DFT results

According to LDA, 1T-PtSe2 in P-3m1, No. 164 has a density of states N(E) averaged over approximately E_F ± 0.2 eV of 0.257 states/eV per atom and a ⟨v_F⟩ of 4.734 10⁵ m/s.

According to PBEsol, TiTa2Nb2Ru5 in P4/mmm, No. 123 has a density of states N(E) averaged over approximately E_F ± 0.2 eV of 0.890 states/eV per atom.

At the vdW-DF-cx level, MoVS4 in P-6m2, No. 187 (0.5 GPa) shows a density of states N(E) averaged over approximately E_F ± 0.2 eV of 0.327 states/eV per atom, a spin polarization near E_F of -36.12 % and a largest atomic spin magnetic moment of 0.752 μ_B.

According to PBE, Rh3AgB4 in Pmm2, No. 25 (+1% axial strain in the [001] direction) has a density of states N(E) averaged over approximately E_F ± 0.2 eV of 0.621 states/eV per atom.

At the vdW-DF-cx level, CSi9 in I-4m2, No. 119 (remark: doubtful) shows a density of states N(E) averaged over approximately E_F ± 0.2 eV of 0.045 states/eV per atom.

At the PBEsol level, Cu2CdSnO4 in P-3m1 (+1.5% biaxial strain in the (0001) plane) (remark: doubtful: the average over energy may be far from the value at the Fermi level itself, and can even change the other way) shows a density of states N(E) averaged over approximately E_F ± 0.2 eV of 0.439 states/eV per atom.

At the r2SCAN level, Ag3CuIn4 in Pmm2, No. 25 (under biaxial strain of +1.5% in the (001) plane) shows a density of states N(E) averaged over approximately E_F ± 0.2 eV of 0.336 states/eV per atom, a strain-induced change in total energy of 1.452 meV/atom and a half-trace of the in-plane stress tensor (compression negative) of 0.782 GPa.

According to PBE, KLaRu2O6 in P4/mmm has a density of states N(E) averaged over approximately E_F ± 0.2 eV of 0.683 states/eV per atom and a spin polarization near E_F of 11.48 %.

At the PBEsol level, In2NSb in P-4m2, No. 115 (3 GPa) shows a density of states N(E) averaged over approximately E_F ± 0.2 eV of 0.403 states/eV per atom and a ⟨v_F⟩ of 4.912 10⁵ m/s.

At the PBEsol level, CaCu5-type SrCu5 in P6/mmm (+1.5% biaxial strain in the (0001) plane) shows a density of states N(E) averaged over approximately E_F ± 0.2 eV of 0.457 states/eV per atom.

According to vdW-DF-cx, rock salt NbC in Fm-3m, No. 225 has a density of states N(E) averaged over approximately E_F ± 0.2 eV of 0.373 states/eV per atom, a ⟨v_F⟩ of 7.944 10⁵ m/s, a G_Hill of 205.1 GPa, an isotropic Young's modulus in the Voigt–Reuss–Hill (VRH) scheme of 505.6 GPa, a c11 of 694.5 GPa and a c12 of 125.9 GPa. When it is measured, the shear modulus is 188 GPa (B1, 300 K), the Young's modulus is 488 GPa (room-temperature experiment of Brown et al. 1966), the C11 is 620 GPa (rock salt, single crystal) and the C12 is 200 GPa (rock salt, single crystal).

According to optB88-vdW, a two-dimensional structure of TaSe2 has a density of states N(E) averaged over approximately E_F ± 0.2 eV of 0.622 states/eV per atom.